Simulation summary

Compound	Space group	Case	Theory	Remark	Result	observed
SnO2	P3221	-	LDA	-	V/N 14 Å³ per atom	SnO2 (P42/mnm): volume = 11.92 Å³/atom (diffraction)
Mo2Co	Fm-3m	-	PBE	doubtful: it includes the strain energy of another functional's geometry	E_form 0.7 eV atom⁻¹	-
CoMo3	R-3m	-	PBE	not the ground state	E_form 0.2 eV atom⁻¹	-
Ga6PAs5	P3m1	under biaxial strain of +1.2% in the (10-10) plane	PET-OMAD-S+D3(BJ) (machine-learned potential)	-	V/N 22 Å³ per atom	-
Fe2PdCo3	P3m1	-	PBE	-	density of states within about 0.2 eV of the Fermi energy 0.997 states/eV per atom; near-E_F spin polarization -66.40 %; maximum site-projected spin moment 2.631 μB	-
Sn3SiO8	C2/m	-	GW (G0W0@PBE)	-	theoretical bandgap 3.0 eV	-
SnSi3O8	P2/m	-	rev-vdW-DF2	-	theoretical bandgap 3.0 eV	-
CeHf	R-3m	-	PBE	-	density of states within about 0.2 eV of the Fermi energy 2.344 states/eV per atom; ⟨v_F⟩ 2.734 10⁵ m/s	-
In4O4SeS	P-6m2	under biaxial strain of -1% in the (0001) plane	r²SCAN	-	relative change in the (0001) interplanar spacing 0.948 %	-
Cd3SSe2	R3	-	HSE06@PBE	-	theoretical smallest valence-to-conduction band gap at the same k-point 1.508 eV	-
B2 InPd	-	-	r²SCAN	-	a 3.272 angstrom; mass density 10.49 g/cm3; average distance from each atom to its closest neighbor 2.833 angstrom	a = 3.246 Å (CsCl type)
RbCuF3	Pm-3m	-	LDA	-	E_form -2.3 eV atom⁻¹	-
Al6NbV	C2/m	under 8 GPa	vdW-DF	-	V/N 15 Å³ per atom	-
LaSbIn2O6	P-3m1	-	PET-OMAD-S (machine-learned potential)	-	V/N 15 Å³ per atom	-
TmN	Fm-3m	-	PBEsol	not the ground state	magnetic moment per atom 0.9 μB/atom	-
zinc-blende ZnS	F-43m	+0.8% [111] uniaxial strain	WC	-	strain energy E_s 0.476 meV atom⁻¹; σ (uniaxial, tension positive) 0.774 GPa	-
Zr3TiO8	Amm2	at 4 GPa	r²SCAN	doubtful	electron band mass 2.51 m0	-
α-CdSO4	Pmn21	-	PW91	-	electron band mass 0.43 m0	-
AlBNP	P3m1	-	SevenNet-l3i5 (machine-learned potential)	doubtful: it includes the strain energy of another functional's geometry	E_form -0.1 eV atom⁻¹	-
Co3Hf3Ge2Si	P-6	-	SevenNet-l3i5 (machine-learned potential)	-	compression modulus 165 GPa	-
NbKNaSe2	P3m1	-	PBE	-	E_form -0.6 eV atom⁻¹	-
Ni3Ru3Fe2	Pmmm	+1.2% [010] uniaxial strain	PBE	-	density of states within about 0.2 eV of the Fermi energy 1.098 states/eV per atom; near-E_F spin polarization 1.79 %; maximum site-projected spin moment 2.383 μB	-
4H-Ge	-	under biaxial strain of +1.5% in the (10-10) plane	GFN1-xTB (tight binding)	-	lowest q = 0 optical phonon frequency ν_opt (minus sign if imaginary) 41.98 cm⁻¹	-
Sb	-	freestanding sheet, -1% in-plane biaxial strain	PBEsol	-	average distance from each atom to its closest neighbor 2.819 angstrom; geometric thickness (center to center of the outermost atoms) 2.797 angstrom; minimum distance from Sb to its nearest neighbors 2.819 angstrom; first-shell Sb bond distance (max.) 2.905 angstrom	-
infinite-layer CoCaO2	P4/mmm	-	r²SCAN	-	density of states within about 0.2 eV of the Fermi energy 0.661 states/eV per atom; ⟨v_F⟩ 2.996 10⁵ m/s; near-E_F spin polarization -78.00 %; maximum site-projected spin moment 1.928 μB	-
Ni8CoFe2Mn	Pmm2	+2.4% [010] uniaxial strain	PW91	-	magnetic moment per atom 1.3 μB/atom	-
In5Sn	R32	-	PBE	-	mass density 6.905 g/cm3; average distance from each atom to its closest neighbor 3.338 angstrom; a 5.959 angstrom; unit cell dimension c 16.25 angstrom; average In-site bond length (12 nearest neighbors) 3.400 angstrom	-
AlInScN3	P3m1	+1.5% [11-20] uniaxial strain	r²SCAN	-	V/N 11 Å³ per atom	-
V3Li2SbO8	R-3m	-	PBE+U	-	a 6.033 angstrom; unit cell dimension c 15.18 angstrom	-
MoWS4	-	freestanding sheet	PBE	-	a 3.185 angstrom; cell parameter along the b axis 11.04 angstrom; average distance from each atom to its closest neighbor 2.414 angstrom; geometric thickness (center to center of the outermost atoms) 3.141 angstrom	-
SiGe	Pmna	-1% biaxial strain in the (001) plane	Tersoff (force field)	-	strain energy E_s 2.011 meV atom⁻¹; average of the two in-plane principal stresses (tension taken as positive) -1.529 GPa	-
WS3	Pm-3m	-	r²SCAN	-	V/N 25 Å³ per atom	-